Calculated properties

| Formula | Symmetry | Case | Functional | Remark | Result | expt. |
|---|---|---|---|---|---|---|
| Li4Mn5Fe3O16 | Cm | - | PBE+U | - | largest atomic spin magnetic moment 4.300 μ_B | - |
| NiClI | - | sheet, +1% in-plane biaxial strain | r2SCAN meta-GGA | - | largest atomic spin magnetic moment 1.447 μ_B | - |
| TiVO3 | R-3 | biaxially strained by +2% in the (0001) plane, cell otherwise fixed | DFT (PBE) | not the ground state | largest atomic spin magnetic moment 1.603 μ_B; ΔE vs. the undeformed cell 10.15 meV per atom; half-trace of the in-plane stress tensor (compression negative) 7.968 GPa | - |
| MnHfO3 | R3c | (0001) plane strained biaxially by +1.5% | PBEsol+U | - | largest atomic spin magnetic moment 4.594 μ_B | - |
| Ni3Tl2Ga | P6_3/mmc | - | DFT (PBE) | - | largest atomic spin magnetic moment 0.000 μ_B | - |
| NaFeSn2O6 | C2/c | (001) plane strained biaxially by -1.6% | optB88-vdW | not the ground state | largest atomic spin magnetic moment 4.023 μ_B | - |
| Cu2FeF5 | C2/c | - | r2SCAN meta-GGA | - | largest atomic spin magnetic moment 3.810 μ_B | - |
| MnSnS2 | C2/m | - | TPSS | - | largest atomic spin magnetic moment 4.238 μ_B | - |
| Ruddlesden–Popper Sr2FeO3F | - | (001) plane strained biaxially by +0.5% | DFT (PBE) | - | largest atomic spin magnetic moment 3.503 μ_B; half-trace of the in-plane stress tensor (compression negative) 0.958 GPa | - |
| Ba3VRu2O9 | P6_3/mmc | - | r2SCAN meta-GGA | - | largest atomic spin magnetic moment 0.030 μ_B | - |
| ferric antimonate (FeSbO4) | Cmmm | +2.4% strain along [010], no Poisson relaxation | rSCAN | - | largest atomic spin magnetic moment 4.138 μ_B | - |
| Y2FeO4 | Pbca | - | r2SCAN meta-GGA | - | largest atomic spin magnetic moment 3.570 μ_B | - |
| Hf3V2Ga6 | Pmmn | - | DFT (PBE) | - | largest atomic spin magnetic moment 0.000 μ_B | - |
| NaFeO2 | P41212 | - | PBE+U | - | largest atomic spin magnetic moment 4.130 μ_B | NaFeO2 (β, Pna21): ordered moment = 4.2 μB (for Fe, 290 K) |
| BiVBr6 | - | sheet, +2% uniaxial strain along a shortest lattice vector | HSE06 hybrid DFT | - | largest atomic spin magnetic moment 1.925 μ_B | - |
| CaMnTe2 | C2/m | -2.25% strain along [010], no Poisson relaxation | DFT (PBE) | - | largest atomic spin magnetic moment 4.237 μ_B; ΔE vs. the undeformed cell 3.693 meV per atom; uniaxial stress σ (positive in tension) -1.824 GPa | - |
| PbMnI4 | R-3m | biaxially strained by +1% in the (0001) plane, cell otherwise fixed | DFT-LDA | - | largest atomic spin magnetic moment 4.775 μ_B | - |
| AgMn2InTe4 | I-42m | - | PBEsol+U | - | largest atomic spin magnetic moment 4.472 μ_B | - |
| Co4Ta2O9 | P-3c1 | - | r2SCAN meta-GGA | - | largest atomic spin magnetic moment 2.690 μ_B | ordered moment = 2.74 μB (single crystal, for Co, single-crystal neutron diffraction at 15 K) |
| spinel cobalt gallate | - | - | HSE06 hybrid DFT | not the ground state | largest atomic spin magnetic moment 2.525 μ_B | - |
| Ca2Fe2Ge | C2 | - | DFT (PBE) | - | largest atomic spin magnetic moment 2.040 μ_B | - |
| Cs2Rb4Co2O5 | P4_2/mnm | - | r2SCAN meta-GGA | - | largest atomic spin magnetic moment 2.450 μ_B | - |
| Sr2MnVO6 | C2/m | - | r2SCAN meta-GGA | - | largest atomic spin magnetic moment 3.600 μ_B | - |
| TaZr2TiO8 | C2/m | - | r2SCAN meta-GGA | - | largest atomic spin magnetic moment 0.834 μ_B | - |
| Ca2MnVO6 | P4/mmm | - | DFT (PBEsol) | doubtful | largest atomic spin magnetic moment 2.854 μ_B | - |
| CaMnO2 | C2/m | - | r2SCAN meta-GGA | - | largest atomic spin magnetic moment 4.514 μ_B | - |
| chromous fluoride (CrF2) | P2_1/c | (100) plane strained biaxially by +1.2% | r2SCAN0 | - | largest atomic spin magnetic moment 3.790 μ_B | unstrained CrF2 (distorted rutile, P21/c): ordered moment = 4 μB (for Cr) |
| EuIn2Si2 | P4mm | uniaxially strained by -1.2% along [001] | DFT (PBEsol) | - | largest atomic spin magnetic moment 6.553 μ_B; ΔE vs. the undeformed cell 0.895 meV per atom; uniaxial stress σ (positive in tension) -0.609 GPa | - |
| Mg2Mn3AlS8 | R-3m | - | vdW-DF-cx | - | largest atomic spin magnetic moment 2.066 μ_B | - |
| Mn4NiO5 | Amm2 | - | PBE+U | - | largest atomic spin magnetic moment 4.600 μ_B | - |
| HfNbV2O8 | C2/m | FM state | DFT-LDA | - | largest atomic spin magnetic moment 1.326 μ_B | - |
| Cr4Hf2Si5 | Ibam | - | DFT (PBE) | - | largest atomic spin magnetic moment 0.000 μ_B | - |